{"compound": "Y4LiZn", "space_group": "P4/mmm", "method": "r²SCAN", "mass density [g/cm^3]": 4.335, "mean nearest-neighbour distance [Å]": 3.137, "unit cell dimension a [Å]": 3.614, "unit cell dimension c [Å]": 12.55, "average distance from the Li site to its 8 nearest neighbors [Å]": 3.186}
{"compound": "CdIn4Sb4Se", "space_group": "R3m", "method": "PBEsol", "lowest zone-center optical phonon frequency (negative if imaginary) [cm^-1]": 23.69}
{"compound": "sulfurous anhydride", "space_group": "Pmc21, #26", "method": "HSE06+D3(BJ)", "remark": "without LO-TO splitting", "maximum zone-center phonon frequency (no LO-TO splitting) [cm^-1]": 1288, "experimental value": "SO2 (Aea2): highest zone-centre phonon 1322 cm⁻¹ (infrared absorption)"}
{"compound": "Ba4SSe3", "space_group": "Cmmm", "system": "+1.2% biaxial strain in the (100) plane", "method": "r2SCAN+SOC", "cell volume per atom [A^3/atom]": 36}
{"compound": "intermetallic Au4Ga3", "space_group": "I4/mmm, #139", "method": "PBEsol", "lowest zone-center optical phonon frequency (negative if imaginary) [cm^-1]": 27.25}
{"compound": "Ag2HgSnSTe3", "space_group": "Cm", "method": "PET-OMAD-S (machine-learned potential)", "remark": "without LO-TO splitting", "maximum zone-center phonon frequency (no LO-TO splitting) [cm^-1]": 294}
{"compound": "ordered PtS0.5Se1.25Te0.25", "space_group": "P3m1, #156", "system": "(0001) biaxial strain, ε = +0.5%", "method": "r2SCAN+rVV10", "density of states within about 0.4 eV of the Fermi energy [states/eV per atom]": 0.256}
{"compound": "PtCu2Al", "space_group": "F-43m", "method": "PBEsol", "density of states within about 0.2 eV of the Fermi energy [states/eV per atom]": 0.318, "average vF [10⁵ m/s]": 10.09, "C11 [GPa]": 174.7, "C12 [GPa]": 186.8, "C44 [GPa]": 97.14}
{"compound": "BaInBi", "space_group": "P3m1", "method": "LDA", "cell volume per atom [A^3/atom]": 35}
{"compound": "CdSiPBi", "space_group": "I212121", "system": "+2.4% uniaxial strain along [010]", "method": "LDA", "cell volume per atom [A^3/atom]": 26}
{"compound": "MgCu2SnSe4", "space_group": "I-4", "system": "+1.5% shear strain between [110] and [001]", "method": "B3LYP", "computed band gap [eV]": 1.2}
{"compound": "intermetallic Rh2CdSn3", "space_group": "Fmmm, #69", "method": "r²SCAN", "density of states within about 0.2 eV of the Fermi energy [states/eV per atom]": 0.534}
{"compound": "O5STi3", "space_group": "P31m, #157", "method": "r2SCAN+D3(BJ)", "enthalpy of formation [eV atom⁻¹]": -2.9}
{"compound": "niobium(IV) sulfide", "space_group": "R-3m, #166", "method": "HSE06+D3(BJ)", "density of states within about 0.2 eV of the Fermi energy [states/eV per atom]": 0.455, "average vF [10⁵ m/s]": 5.662}
{"compound": "intermetallic LiYAuTl", "space_group": "F-43m, #216", "method": "r²SCAN", "remark": "doubtful: the gap is so narrow that the bands may be crossed or inverted", "computed band gap [eV]": 0.1}
{"compound": "Ta3NbMo2", "space_group": "P4/mmm", "method": "LDA", "enthalpy of formation [eV atom⁻¹]": -0.1}
{"compound": "Sn3Pb2Si3", "space_group": "Amm2", "method": "mBEEF", "cell volume per atom [A^3/atom]": 30}
{"compound": "stannite copper cadmium tin sulphide", "space_group": "I-42m, #121", "method": "mBJ", "computed Eg (direct) [eV]": 0.565, "experimental value": "band gap 1.4 eV (tetragonal)"}
{"compound": "cesium lanthanum sulfide (CsLaS2)", "space_group": "R-3m, #166", "method": "SevenNet-0+D3(BJ) (machine-learned potential)", "lowest zone-center optical phonon frequency (negative if imaginary) [cm^-1]": 53.87}
{"compound": "Hf4ZrCu", "space_group": "P4/mmm", "method": "SevenNet-l3i5 (machine-learned potential)", "lowest zone-center optical phonon frequency (negative if imaginary) [cm^-1]": 38.53}
{"compound": "Cd3Mn3S2Se4", "space_group": "P-3m1", "method": "PBEsol", "remark": "not the ground state", "enthalpy of formation [eV atom⁻¹]": -0.4}
{"compound": "C6HfSi5", "space_group": "R3, #146", "method": "PBEsol", "Debye temperature (elastic) [K]": 749.0}
{"compound": "intermetallic ScZr2Al", "space_group": "I-4m2, #119", "method": "PBEsol", "lowest zone-center optical phonon frequency (negative if imaginary) [cm^-1]": 121.4, "phonon-limited in-plane resistivity ρab at 300 K [μΩ-cm]": 59.69, "phonon-limited resistivity along the c axis at 300 K [μΩ-cm]": 65.22, "electron-phonon coupling constant λ": 0.369, "conduction-electron mean free path at 300 K [nm]": 3.973}
{"compound": "intermetallic Co4Ni", "space_group": "Immm, #71", "method": "GAM", "cell volume per atom [A^3/atom]": 11}